crystal & space group & case & theory & atomic volume [Å³/atom] & expt. \\
\hline
Mo₂TiN₃ & P2/m, No. 10 & - & PBE & 10 & - \\
AlNbO₄ & P-4m2, No. 115 & at p = 20 GPa & vdW-DF & 9 & - \\
Ge₆SSe₃Te₂ & Cm, No. 8 & - & RPBE & 26 & - \\
MnZnTiO₄ & Imma, No. 74 & uniaxially strained by +1.5% along [001] & PBE & 11 & - \\
Ba₂TiNbO₆ & P4/mmm, No. 123 & - & PET-OMat-S (machine-learned potential) & 14 & - \\
HfNbN₂ & P-6m2, No. 187 & at p = 5 GPa & PBEsol & 11 & - \\
TaNbCN & Pm & - & PBE & 14 & - \\
A15 V3Pt & Pm-3n & - & PBE & 14 & volume 13.89 Å³/atom (diffraction) \\
AgTe₂Se & I4/mmm, No. 139 & uniaxially strained by -4.5% along [001] & WC & 25 & - \\
CuO & P4/nmm & - & rev-vdW-DF2 & 12 & CuO (C2/c): volume 10.13 Å³/atom (diffraction) \\
wurtzite CdS & P63mc & - & PBE+D3(BJ) & 26 & volume 25.12 Å³/atom (diffraction) \\
InGaN2 & P3m1 & at 6 GPa & PBE & 13 & - \\
InGaSe2 & R3m & +2% biaxial strain in the (0001) plane & LDA & 26 & - \\
NbAl & R-3m, No. 166 & - & PET-MAD-S 1.6 (machine-learned potential) & 17 & - \\
Gd3Ni6Al2 & Im-3m & - & PBE+U & 16 & volume 16.43 Å³/atom (diffraction) \\
Sc2In2Al3N7 & R3m & -3% biaxial strain in the (0001) plane & r²SCAN & 10 & - \\
DyPt₆Ni₂As₂ & C2/m, No. 12 & - & PBE & 16 & - \\
B2 CoGa & - & - & r²SCAN & 12 & volume 11.92 Å³/atom (diffraction) \\
Bi2Sb2P3I3 & Cm & - & PET-OMAD-S (machine-learned potential) & 30 & - \\
Sb2Te3 & R-3m & -3% biaxial strain in the (0001) plane & LDA & 31 & unstrained Sb2Te3 (R-3m): volume 31.24 Å³/atom (diffraction) \\
Tl2TaNbO6 & P4/mmm & +1% uniaxial strain along [110] & MACE-MPA-0+D3(BJ) (machine-learned potential) & 14 & - \\
cubic SrSnO3 & Pm-3m & - & PBE & 14 & SrSnO3 (Pnma): volume 13.13 Å³/atom (diffraction) \\
zincblende SnGe & - & - & PET-OMAD-S (machine-learned potential) & 29 & - \\
Ru₂Ni & C2/m, No. 12 & biaxial ε∥ = -1.5%, (001) plane & MACE-MPA-0 (machine-learned potential) & 13 & - \\